With DD-RSH-CAM, we obtain for GaPOTeSe2 (P1, No. 1) a calculated Eg^dir of 2.680 eV. With r²SCAN, we obtain for LiSrSb (P4/nmm) a calculated Eg^dir of 1.083 eV. Calculations on Rb2H2S (I4/mmm, No. 139) with GGA-PBEsol yield a calculated Eg^dir of 3.215 eV. Calculations on Cs2AgYCl6 (Fm-3m) (on the lattice of Cs2AgSbCl6) with B3PW91 yield a calculated Eg^dir of 6.084 eV. With r²SCAN+D3(BJ)-ATM, we obtain for Ca2PtO4 (Cmmm) a calculated Eg^dir of 2.006 eV. Calculations on ordered Si0.25Ge0.75 (I-42d, No. 122) with r²SCAN yield a calculated Eg^dir of 0.919 eV. With HSE06, we obtain for Mg3SnTe4 (I-42m, No. 121) a calculated Eg^dir of 2.121 eV and a mh* (harmonic average over directions) of 0.599 mₑ. Calculations on Al6P3AsSb2 (P3m1, No. 156) with r²SCAN+SOC yield a calculated Eg^dir of 0.822 eV. With HSE06, we obtain for half-Heusler TiPtGe (-3% biaxial strain in the (110) plane) a calculated Eg^dir of 2.409 eV. With DD-RSH-CAM, we obtain for NaLaOsH6 (F-43m, No. 216) a calculated Eg^dir of 4.829 eV. With HISS, we obtain for NbIrAgAl (F-43m, No. 216) (remark: doubtful) a calculated Eg^dir of 1.468 eV. Calculations on BeO (I4/m) (+4.5% biaxial strain in the (001) plane, other dimensions held) with r²SCAN50 yield a calculated Eg^dir of 10.94 eV. In the lab, unstrained BeO (wurtzite, P63mc) shows a band gap of 10.6 eV. With HSE06, we obtain for HgHfCl6 (R-3, No. 148) a calculated Eg^dir of 3.373 eV. Calculations on Li2ThSnSe4 (P2/m) (-1% biaxial strain in the (001) plane) with HSE06 yield a calculated Eg^dir of 1.452 eV. With r²SCAN0, we obtain for Sr2HgO3 (R-3m, No. 166) a calculated Eg^dir of 4.819 eV. With HSE06, we obtain for BaYAuTe3 (Cmcm) a calculated Eg^dir of 1.516 eV. With HSE06, we obtain for La4Lu2O9 (P-3m1, No. 164) a calculated Eg^dir of 5.464 eV. Calculations on ordered MgSe0.5Te0.5 (I-42d, No. 122) (+0.75% biaxial strain in the (100) plane) with GW (G₀W₀@r²SCAN) yield a calculated Eg^dir of 3.951 eV. Calculations on MgCd3SeSTe2 (Pm, No. 6) with HSEsol yield a calculated Eg^dir of 1.484 eV. Calculations on CdB2GeO6 (R-3, No. 148) (on the lattice of MgB2GeO6) with B1WC yield a calculated Eg^dir of 6.429 eV. Calculations on cuprite red copper oxide (+0.75% uniaxial strain along [111]) with HSE12s yield a calculated Eg^dir of 2.288 eV. Experiment gives unstrained Cu2O (cuprite, Pn-3m) a band gap of 2.0 eV. With HSE06, we obtain for Ag2ZnSiS4 (I-4, No. 82) (+1.6% uniaxial strain along [110], other dimensions held) a calculated Eg^dir of 2.909 eV, a strain energy of 1.624 meV per atom and a uniaxial stress (+ tensile, − compressive) of 1.518 GPa. Experimentally, unstrained Ag2ZnSiS4 (Pc) has an optical gap of 3.28 eV. With GAM, we obtain for CsScCdI6 (P312) a calculated Eg^dir of 2.075 eV. With HSE06, we obtain for Al4AsSb3 (P3m1) (+3% uniaxial strain along [0001]) a calculated Eg^dir of 0.903 eV.